SevenNet-0 (machine-learned potential) run on ordered In0.6Al0.4P (Imm2, orthorhombic) finished: mean atomic volume = 23.9 Å^3/atom
rigid-ion Morse (force field) run on ordered Sn0.5Ge0.5O2 (P-421m, tetragonal) finished: mean atomic volume = 10.6 Å^3/atom
DFT-PBE run on PtBiTe (P213, cubic) finished: mean atomic volume = 25.7 Å^3/atom
DFT-PBE run on ordered Sn0.25Si0.75 (P3m1, trigonal) finished: mean atomic volume = 24.0 Å^3/atom
DFT (LDA) run on MnNiS2 (R-3m, rhombohedral) finished: mean atomic volume = 13.1 Å^3/atom
DFT-PBEsol run on Cu5NiO8 (R-3m) finished: mean atomic volume = 9.8 Å^3/atom
PET-OMat-S (machine-learned potential) run on BeSiP2 (R3m, rhombohedral) finished: mean atomic volume = 16.8 Å^3/atom
TPSS run on barium iron niobate (Pmm2, orthorhombic) (remark: not the ground state) finished: mean atomic volume = 13.6 Å^3/atom
DFT-PBE run on HfZrTi2N4 (R-3m, rhombohedral) finished: mean atomic volume = 10.8 Å^3/atom
DFT-PBE run on YTiO3 (R3c, rhombohedral) finished: mean atomic volume = 12.2 Å^3/atom; vs experiment: YTiO3 (Pnma): volume 11.47 Å³/atom (127 K, diffraction)
PET-MAD-S 1.6 (machine-learned potential) run on Ga3AsBi2 (Imm2, orthorhombic) finished: mean atomic volume = 28.7 Å^3/atom
DFT-PBE run on germanium finished: mean atomic volume = 24.0 Å^3/atom; vs experiment: volume 22.63 Å³/atom (298 K, diffraction)
DFT-PBEsol run on In12P6As3BiSb2 (P1, triclinic) finished: mean atomic volume = 28.5 Å^3/atom
MACE-MPA-0 (machine-learned potential) run on BaSrHfSnO6 (I-4, tetragonal) finished: mean atomic volume = 14.3 Å^3/atom
GFN1-xTB (tight binding) run on ordered Sn0.0625Ge0.0625Si0.875 (Amm2, orthorhombic) finished: mean atomic volume = 22.6 Å^3/atom
DFT-PBE run on Na3AsP2H18 (P-3m1, trigonal) finished: mean atomic volume = 9.1 Å^3/atom
r2SCAN+SOC run on ordered Hf0.5Zr0.5C (P4/mmm, tetragonal) finished: mean atomic volume = 12.8 Å^3/atom
DFT-PBE run on Sb4SeSTe4 (Pm, monoclinic) finished: mean atomic volume = 33.0 Å^3/atom
DFT-PBE run on Pb4SSe3 (C2/m) finished: mean atomic volume = 29.8 Å^3/atom
MACE-MPA-0 (machine-learned potential) run on TiTaO4 (Cmmm, orthorhombic) finished: mean atomic volume = 11.4 Å^3/atom
DFT (LDA) run on 4H-CdI2 (P63mc) finished: mean atomic volume = 33.4 Å^3/atom; vs experiment: CdI2 (P3m1): volume 35.45 Å³/atom (diffraction)
PET-OMAD-S (machine-learned potential) run on Sn4Ge3C (P-43m, cubic) finished: mean atomic volume = 24.9 Å^3/atom
DFT-PBEsol run on Sr2TiZrO6 (P4/mcc, tetragonal) finished: mean atomic volume = 12.8 Å^3/atom
PET-MAD-S 1.6 (machine-learned potential) run on In2GaAlAs3P (Cm) finished: mean atomic volume = 24.8 Å^3/atom